Computed values

* MoRu (space group Pm-3m): DFT (PBEsol) volume 14.6 Å3/atom
* CoTiGe (space group P6₃/mmc, hexagonal): DFT (PBEsol) volume 13.0 Å3/atom
* Ba2Zn2Se3S (space group C2/m): PET-OMat-S+D3(BJ) (machine-learned potential) volume 34.0 Å3/atom
* Al₄IrCo₂ (space group R-3m, rhombohedral): DFT-LDA volume 13.0 Å3/atom
* HfCl₄ (space group P2/c, monoclinic), -1% (001) biaxial strain: PET-MAD-S 1.6+D3(BJ) (machine-learned potential) volume 26.8 Å3/atom; vs experiment: unstrained HfCl4 (P2/c): volume 27.35 Å³/atom (diffraction)
* Cu₆Ba₃SiGe₂ (space group C2/m, monoclinic), +1.5% (001) biaxial strain: DFT (PBEsol) volume 21.6 Å3/atom
* Sc2TiO5 (space group Cmcm), +2.4% biaxial strain in the (001) plane: DFT (PBEsol) volume 12.8 Å3/atom
* SiGe₂C (space group P3m1, trigonal): r²SCAN+rVV10 volume 17.8 Å3/atom
* Zn₂Rh₃Sb (space group P-3m1, trigonal), -2.4% uniaxial deformation along [11-20]: DFT (PBEsol) volume 14.4 Å3/atom
* Cu₂Pt₃ (space group R-3m, rhombohedral), under an applied pressure of 10 GPa: DFT (PBEsol) volume 13.2 Å3/atom
* Nb4Pt5Pd (space group P4/mmm): PET-MAD-S 1.6 (machine-learned potential) volume 16.0 Å3/atom
* YBa₄AsO₈ (space group Cmmm, orthorhombic): DFT (r2SCAN) volume 16.1 Å3/atom